compound & symmetry & system & experiment & theory & remark & result \\
\hline
monoclinic NbAlO4 & P21/c & - & - & SevenNet-l3i5 (machine-learned potential) & - & VRH shear modulus G 115.9 GPa; E_Hill 301.3 GPa; Hill-averaged Poisson ratio 0.300; v_L (polycrystal) 8.779 km/s; polycrystalline shear wave velocity 4.690 km/s; Θ_D (elastic) 732.3 K \\
monoclinic ordered GaP0.25As0.5Sb0.25 & Pm & - & - & DFT-r2SCAN & - & electron effective mass 0.04 m0 \\
tetragonal AgBS2 & I-42d & - & - & PET-OMAD-S (machine-learned potential) & - & formation energy per atom -0.3 eV/atom \\
sinoite (Si2N2O) & - & +1% uniaxial strain along [001], other dimensions held & - & PET-OMAD-S+D3(BJ) (machine-learned potential) & - & elastic strain energy 1.074 meV atom⁻¹; σ_uniaxial (tensile > 0) 2.890 GPa \\
2H-WSe2 & P63/mmc & +2% biaxial strain in the (0001) plane, other dimensions held & - & GFN1-xTB (tight binding) & - & minimum optical phonon frequency ω_min at the Γ point (imaginary modes negative) 21.01 cm⁻¹ \\
InGaZnO4 & R3m & -3% uniaxial strain along [0001] & - & DFT (LDA) & - & elastic strain energy 6.118 meV atom⁻¹; σ_uniaxial (tensile > 0) -5.655 GPa \\
Cu & - & - & volume 11.81 Å³/atom (diffraction) & DFT-PBE & - & average volume per atom 12 Å³/atom \\
trigonal SnHfS4 & P-3m1 & - & - & PBE+D3(BJ) & without LO-TO splitting & highest Γ-point phonon frequency 356 cm⁻¹ \\
tetragonal ordered Cs0.5Rb0.5PbI3 & P4/mmm & at 3 GPa & - & PET-MAD-S 1.6 (machine-learned potential) & - & average volume per atom 44 Å³/atom \\
AlCl3 & - & two-dimensional crystal, +1% biaxial strain in its plane & - & DFT-r2SCAN & - & theoretical band gap 6.4 eV \\
orthorhombic ordered Sn0.5Si0.5Ge2Pb & Amm2 & - & - & SevenNet-l3i5 (machine-learned potential) & - & average volume per atom 29 Å³/atom \\
MnFeGe2 & P21 & +0.8% uniaxial strain along [100] & - & DFT (LDA) & - & density of states within about 0.2 eV of the Fermi energy 0.869 states/eV per atom; spin polarization around the Fermi energy -48.45 %; highest spin moment of any atom 1.858 μB \\
Ge3S2Se & P-3m1 & - & - & SCAN & doubtful: it includes the strain energy of another functional's geometry & formation energy per atom -0.2 eV/atom \\
orthorhombic PtFeB2 & Imma & - & - & DFT-PBE & - & net spin moment 0.2 μ_B/atom \\
orthorhombic ordered Si0.75Ge0.25O2 & Pmmm & +0.5% uniaxial strain along [100] & - & DFT-r2SCAN & - & unit-cell edge length a 2.738 Å; length of lattice vector b 5.980 Å; length of lattice vector c 6.009 Å; D_calc 4.809 g/cm3; nearest-neighbor distance averaged over all atoms 1.784 Å; min. O–1NN distance 1.766 Å \\
tetragonal TiSrO3 & P4mm & - & TiSrO3 (cubic perovskite, Pm-3m): smallest direct gap 3.77 eV (single crystal, 300 K, spectroscopic ellipsometry) & GW (G0W0 from PBEsol) & - & theoretical minimum direct energy gap 3.856 eV \\
tetragonal MnZrSr2O6 & P4/mmm & - & - & WC & not the ground state & theoretical band gap 0.0 eV \\
trigonal ordered GaSe0.75S0.25 & P3m1 & - & - & DFT (LDA) & - & theoretical band gap 0.9 eV \\
CaF2-type Ga2Pt & - & on the lattice of PtAl2 & - & DFT-PBE & - & density of states within about 0.2 eV of the Fermi energy 0.369 states/eV per atom; average v_F 10.84 10⁵ m/s \\
Zn4Se3Te & Cm & +2% uniaxial strain along [010] & - & HSE06@PBE & - & theoretical minimum direct energy gap 1.728 eV \\
Ge4SSeTe2 & P2/m & - & - & optB88-vdW & - & formation energy per atom -0.2 eV/atom \\
tetragonal YPS4 & I-4 & - & - & PET-OMAD-S (machine-learned potential) & - & formation energy per atom -0.9 eV/atom \\
monoclinic Al5Ga2As7 & C2 & +1.5% biaxial strain in the (100) plane & - & DFT-PBEsol & - & unit-cell edge length a 12.57 Å; length of lattice vector b 5.766 Å; length of lattice vector c 9.129 Å; D_calc 4.057 g/cm3; nearest-neighbor distance averaged over all atoms 2.471 Å; min. Ga–1NN distance 2.477 Å \\
tetragonal Ni2LaGe2 & I4/mmm & - & - & DFT-r2SCAN & - & density of states within about 0.2 eV of the Fermi energy 0.738 states/eV per atom \\